[r2SCAN meta-GGA] CoRuSi2 in P4/mmm, no. 123 (remark: the magnetic order is undecided): largest atom-resolved magnetic moment = 1.06 μB, saturation magnetization = 0.25 T, absolute value of the spin polarization at E_F = 34 %, magnetic energy difference ΔE = E_other − E_FM (lowest-energy other order) = 0.0 meV per magnetic atom
[r2SCAN meta-GGA] Bi2GeO5 in Cmc21: shear modulus μ = 45 GPa, Young's modulus of elasticity = 110 GPa
[r²SCAN+D4] HgS in Pnma: E_form = -0.17 eV atom⁻¹ [lab value: HgS (cinnabar (red), P3121): formation enthalpy = -13.9 kcal/mol]
[r²SCAN+rVV10] Cu3VSeS3 in Cmc2_1, no. 36: magnetic moment = 0.00 μ_B/atom
[r²SCAN+rVV10] Ca2SnSiO4IBr in P-1, no. 2: density = 4.24 g/cm³, atomization energy per atom = 5.26 eV atom⁻¹
[r²SCAN+rVV10] Bi2MgO4 in P4_2/mbc, no. 135: E_form = -1.80 eV atom⁻¹
[r²SCAN+rVV10] GaAs3 in R3m, no. 160: density = 5.21 g/cm³, energy above the convex hull of competing phases = 192 meV/atom, atomization energy per atom = 3.08 eV atom⁻¹, DOS(E_F) = 0.13 per eV per atom
[HSE06 hybrid DFT] LiInP in P63/mmc: magnetic moment = 0.00 μ_B/atom
[r²SCANh] BaNbO2N in P4mm, no. 99: calculated bandgap = 2.65 eV [lab value: BaNbO2N (alloy, Pm-3m): band gap = 1.8 eV (optical absorption edge)]
[r²SCAN+rVV10] Ta3W4GeSi13 in I4mm, no. 107, (112) slab: specific surface energy = 2.68 J m⁻²
[rev-vdW-DF2] ScInSb2B3N3Te6 in P3, no. 143: density = 5.27 g/cm³, energy above the convex hull of competing phases = 31 meV/atom
[r²SCAN+U] ZrV3O8 in Pc, no. 7: shear modulus μ = 97 GPa, Young's modulus of elasticity = 251 GPa
[r²SCAN's bands fitted to HSE06's (with spin-orbit coupling)] BiSbTe3 in C2/m, no. 12, temperature: 600, bands: hse06, carriers: electrons, doping: 19: electronic band gap used (HSE06 hybrid functional, spin-orbit effects included) = 0.26 eV
[r²SCAN+rVV10] BaGa2Te4 in P4/nbm, no. 125: volume = 34.7 Å³/atom
[isotropic Eliashberg theory in r²SCAN] Nb2MoSe in P4/nmm, spin-orbit: if heavy: superconducting critical temperature T_c from the isotropic Eliashberg equations = 9.6 K
[r2SCAN meta-GGA] VCoSi in F-43m, no. 216: shear modulus μ = 118 GPa, Young's modulus of elasticity = 299 GPa
[r2SCAN meta-GGA] CsGa3F9 in P6/mmm, no. 191: rms electron velocity at the Fermi level = 6.97 10⁵ m/s, plasma frequency ω_p along a = 1.76 eV, b-axis plasma frequency = 1.76 eV, plasma frequency along the c axis = 3.19 eV
[r2SCAN meta-GGA] Al8Hf3N12 in P31m: E_form = -1.57 eV atom⁻¹
[AMSET without the carriers' screening of phonons (r²SCAN's bands fitted to HSE06's, with spin-orbit coupling)] Th3P4-type Th3As4, temperature: 600, bands: hse06, carriers: holes, doping: 19: μ_p at 600 K from AMSET = 43 cm²/(V s), second-best-axis μ_p at 600 K computed with AMSET = 43 cm²/(V s), Fröhlich scattering fraction for holes in the impurity-free crystal at 600 K = 94 %, Fröhlich scattering rate for holes in the pristine material at 600 K = 61.8 per ps, hole mobility at p = 10¹⁹ cm⁻³ and 600 K (AMSET) = 40 cm²/(V s), p-type conductivity at p = 10¹⁹ cm⁻³ and 600 K (AMSET) = 65 S/cm
[r²SCAN+rVV10] tantalum oxytriiodide in P2_1/m, no. 11: magnetic moment = 0.00 μ_B/atom
[r2SCAN meta-GGA] NaHf6O2(CN2)3F15 in P-6m2: calculated minimum direct band gap = 4.10 eV, calculated E_g (with SOC) = 4.07 eV
[r2SCAN meta-GGA] LiSnSb in P4/nmm, no. 129: calculated bandgap = 0.00 eV
[DFT (PBEsol)] nickel(II) sulfide in P2_13, no. 198: E_form = -0.41 eV atom⁻¹ [lab value: NiS (millerite, R3m): formation enthalpy = -82 kJ/mol, or -0.425 eV/atom (298.15 K)]
[HSE06 hybrid DFT] (OF2)(SF6) in P2_1, no. 4: calculated bandgap = 6.25 eV